Computed values

scandium zirconium nitride (ScZrN) [P3m1] by PET-OMAD-S (machine-learned potential) (remark: without LO-TO splitting) -> highest optical phonon frequency at Γ 532 cm-1
In$_{2}$Al$_{5}$As$_{5}$Sb$_{2}$ [R3m] by PET-MAD-S 1.6 (machine-learned potential) (remark: without LO-TO splitting) -> highest optical phonon frequency at Γ 376 cm-1
Zr$_{4}$GeSi [I422], -4.5% equibiaxial strain in (100), other strain components zero by HISS (remark: without LO-TO splitting) -> highest optical phonon frequency at Γ 377 cm-1
Sn$_{2}$CGe [P$\bar{4}$m2] by DFT-PBEsol (remark: without LO-TO splitting) -> highest optical phonon frequency at Γ 492 cm-1
lanthanum nickel oxide (LaNiO$_{4}$) [P$\bar{1}$] by DFT-r2SCAN (remark: doubtful: this method may have relaxed the cell to another structure than the given one; without LO-TO splitting) -> highest optical phonon frequency at Γ 850 cm-1
NiCuP2 [P-3m1] by DFT (LDA) (remark: without LO-TO splitting) -> highest optical phonon frequency at Γ 323 cm-1
Cs$_{2}$MoOBr$_{5}$ [I4mm] by MACE-MPA-0 (machine-learned potential) (remark: without LO-TO splitting) -> highest optical phonon frequency at Γ 877 cm-1
SrPd5 [P6/mmm] by DFT-r2SCAN (remark: without LO-TO splitting) -> highest optical phonon frequency at Γ 244 cm-1
SbAsO$_{4}$ [I4$_{1}$md] by DFT-PBEsol (remark: without LO-TO splitting) -> highest optical phonon frequency at Γ 709 cm-1
WNbSiN [Pmm2] by DFT-PBEsol (remark: without LO-TO splitting) -> highest optical phonon frequency at Γ 550 cm-1
barium ruthenium arsenide (BaRuAs) [P4/nmm], +2% equibiaxial strain in (001), other strain components zero by PET-OMat-S (machine-learned potential) (remark: without LO-TO splitting) -> highest optical phonon frequency at Γ 239 cm-1
B$_{5}$N$_{2}$P$_{2}$As [I$\bar{4}$m2] by GFN1-xTB (tight binding) (remark: without LO-TO splitting) -> highest optical phonon frequency at Γ 908 cm-1
scandium aluminum nitride (ScAlN$_{2}$) [R$\bar{3}$m], P = 2.5 GPa by GAM (remark: without LO-TO splitting) -> highest optical phonon frequency at Γ 656 cm-1
Sr3Se2Te [P-3m1] by DFT-PBEsol (remark: without LO-TO splitting) -> highest optical phonon frequency at Γ 175 cm-1
MoSSe [Cm], +1.5% biaxial strain in the (100) plane by rVV10 (remark: without LO-TO splitting) -> highest optical phonon frequency at Γ 403 cm-1; vs measured: MoSSe (Janus 2H-type monolayer, P3m1): highest zone-centre phonon = 444 cm⁻¹ (monolayer, 10 K, Raman)
zirconium(IV) nitride [R$\bar{3}$m] by DFT-PBEsol (remark: without LO-TO splitting) -> highest optical phonon frequency at Γ 684 cm-1